DFT results

Task: estimate the PBEsol+D3 result for the (010) face of orthorhombic SnAu2SrS4 [I222, no. 23] (film thickness 15.2 Å) (remark: doubtful: it includes the strain energy of another functional's geometry).
Answer: surface energy per unit area 0.69 J/m2

Q: What does LAK give for the (100) face of monoclinic Ge2STe [P2_1/m, no. 11] (film thickness 11.5 Å)?
A: The ionization potential (IP) is 4.54 eV.

Q: What does SevenNet-l3i5 (machine-learned potential) give for tetragonal Zr4SiGeAs2Te4 [I-42m, no. 121] (remark: doubtful: it includes the strain energy of another functional's geometry)?
A: The mixing enthalpy with respect to P-4m2 Zr2GeAsTe2 and P-4m2 Zr2SiAsTe2 is 0.916 meV/atom.

Q: What does DFT (r2SCAN) give for the (110) surface of Mg2PtSn [P4/mmm] (4.4 Å film)?
A: The average distance from each atom to its closest neighbor is 2.730 angstrom, the slab thickness between the outermost nuclei is 2.396 angstrom and the smallest interatomic separation is 2.618 angstrom.

Q: What does r²SCAN+D3(BJ)-ATM give for the neutral Va_V defect in tetragonal VO [P4/nmm, no. 129] (32 atoms per supercell) (remark: doubtful)?
A: The spin polarization ratio near the Fermi energy is 79.82 %, the cell spin magnetic moment is 11 Bohr magnetons and the maximum site-projected spin moment is 2.005 Bohr magnetons.

Task: estimate the MS1 result for Cd substituting for In (site 1 of 2) in Y9In3O2 [P-3m1] (1 in 6) (remark: doubtful: it includes the strain energy of another functional's geometry).
Answer: energy of substitution 0.51 eV

Q: What does r²SCAN+D3(BJ) give for CsNaPtAs2 [Cmcm]?
A: The harmonic mean of the directional hole effective masses is 0.722 mₑ.

Task: estimate the SCAN+rVV10 result for Ca2La3Sn3 [P63/mcm] (remark: doubtful: the average over energy may be far from the value at the Fermi level itself, and can even change the other way).
Answer: DOS within ~0.4 eV of EF 0.488 states/eV per atom

Task: estimate the hybrid DFT (HSE06) result for orthorhombic As4Se3O4 [Amm2, no. 38].
Answer: computed bandgap 0.00 eV

Q: What does rVV10 give for rhombohedral Mo2Nb2O11 [R-3m, no. 166]?
A: The G_VRH is 26.57 GPa, the E_VRH is 67.51 GPa, the elastic stiffness constant C11 is 145.2 GPa, the elastic stiffness constant C12 is 68.28 GPa and the elastic stiffness constant C13 is 28.46 GPa.

Q: What does r²SCAN+D3(BJ)+SOC give for rhombohedral AcFBrI [R3m, no. 160] (remark: doubtful)?
A: The harmonic mean of the directional hole effective masses is 0.902 mₑ.

Q: What does OFR2 give for Bi substituting for Hf in HfVS4 [P-3m1] (1 in 6)?
A: The DOS within ~0.4 eV of EF is 0.482 states/eV per atom, the spin polarization ratio near the Fermi energy is 71.51 %, the cell spin magnetic moment is 6.134 Bohr magnetons and the maximum site-projected spin moment is 1.241 Bohr magnetons.

Task: estimate the optPBE-vdW result for tetragonal CrLaCl2F4 [I4/mmm, no. 139] (remark: doubtful: the cell and its end members may not have kept one structure).
Answer: mixing enthalpy with respect to Fm-3m LaCrF6 and Fm-3m LaCrCl6 -15.98 meV/atom

Q: What does r²SCAN+rVV10 give for orthorhombic Pt3PdCoFe5 [Pmm2, no. 25] (remark: doubtful: it includes the strain energy of another functional's geometry)?
A: The heat of formation is -0.22 eV atom⁻¹.

Task: estimate the hybrid DFT (HSE06) result for a neutral In-on-Ag antisite (10-fold site) in Ag12In6Sn [R-3] (38-atom cell, from the pure elements) (remark: doubtful: it includes the strain energy of another functional's geometry).
Answer: formation enthalpy -0.11 eV

Task: estimate the DFT (r2SCAN) result for the (001) face of orthorhombic W5Ta6Ti [Immm, no. 71] (film thickness 6.8 Å).
Answer: average distance from each atom to its closest neighbor 2.742 angstrom, slab thickness between the outermost nuclei 4.525 angstrom and smallest interatomic separation 2.703 angstrom

Q: What does HSE06+D3 give for orthorhombic SiSe2 (remark: doubtful: it relaxed to a cell whose proportions differ from the given one's by over 8%)?
A: The volume per atom is 30.0 Å^3/atom.
Experiment gives it a volume of 28.28 Å³/atom (diffraction).

Task: estimate the HISS+SOC result for orthorhombic Ga4In8Sb9P3 [Fmm2, no. 42].
Answer: harmonic mean of the directional hole effective masses 0.079 mₑ

Task: estimate the DFT (PBEsol) result for As substituting for Ge in FrAlGe [P4/nmm] (1 in 8).
Answer: DOS within ~0.4 eV of EF 0.156 states/eV per atom

Task: estimate the DFT (r2SCAN) result for the Ag_Pd defect in hexagonal PdMn3Nb2 [P6_3/mmc, no. 194] (on 1 of 6 sublattice sites).
Answer: length of lattice vector a 4.773 angstrom, cell parameter along the c axis 8.332 angstrom, avg. dopant–NN distance (12 neighbors) 2.703 angstrom and ΔV_atom/V_atom 0.381 %

Q: What does DD-r²SCANH give for rhombohedral Ga2CaAs2O7 [R32, no. 155]?
A: The computed widest DOS gap near the Fermi level EF is 6.798 eV and the computed HOMO-LUMO gap is 6.798 eV.

Q: What does hybrid DFT (HSE06) give for rhombohedral Fr2HCl [R-3m, no. 166]?
A: The computed bandgap is 3.67 eV.

Task: estimate the r²SCAN+SOC result for the (11-20) surface of CuSiAsS [R3m] (7.5 Å film) (remark: doubtful: it includes the strain energy of another functional's geometry).
Answer: surface energy per unit area 0.63 J/m2

Q: What does r²SCAN+D3(BJ)-ATM give for a neutral Ta vacancy in a sheet of TaOI2 (32-atom cell)?
A: The cell spin magnetic moment is 1 Bohr magnetons and the maximum site-projected spin moment is 0.111 Bohr magnetons.

Q: What does DFT (PBEsol) give for the (110) face of tetragonal HfY4N5 [I4/m, no. 87] (film thickness 21.3 Å)?
A: The E_vac − EF is 1.52 eV.

Task: estimate the hybrid DFT (HSE06) result for the Cr_Mo defect in A15 AlMo3 [Pm-3n, no. 223] (on 1 of 24 sublattice sites).
Answer: DOS within ~0.4 eV of EF 0.372 states/eV per atom

Task: estimate the DFT-LDA result for the Ga_As defect in orthorhombic Ag3AsS4 [Pmn2_1, no. 31] (on 1 of 4 sublattice sites) (remark: doubtful: it includes the strain energy of another functional's geometry).
Answer: energy of substitution -1.06 eV

Task: estimate the r²SCAN+SOC result for the neutral Va_Au defect (14-fold site) in rhombohedral SnCuAu4Mg2 [R-3m, no. 166] (32 atoms per supercell).
Answer: DOS within ~0.4 eV of EF 0.283 states/eV per atom

Q: What does DFT (r2SCAN) give for tetragonal RhLaAsO [P4/nmm, no. 129]?
A: The DOS within ~0.2 eV of EF is 0.552 states/eV per atom.

Q: What does hybrid DFT (HSE06) give for the (100) face of orthorhombic AlIn2Sb3 [Pmmn, no. 59] (film thickness 10.0 Å)?
A: The DOS within ~0.2 eV of EF is 0.287 states/eV per atom.

Task: estimate the DFT (PBEsol) result for orthorhombic Rb2TeSe2 [Cmc2_1, no. 36] (remark: doubtful).
Answer: direction-averaged optical dielectric constant 10.90 and zero-frequency electronic refractive index (directional average) 3.302

Task: estimate the optB88-vdW result for TiNiSi-type AlPdY.
Answer: DOS within ~0.4 eV of EF 0.529 states/eV per atom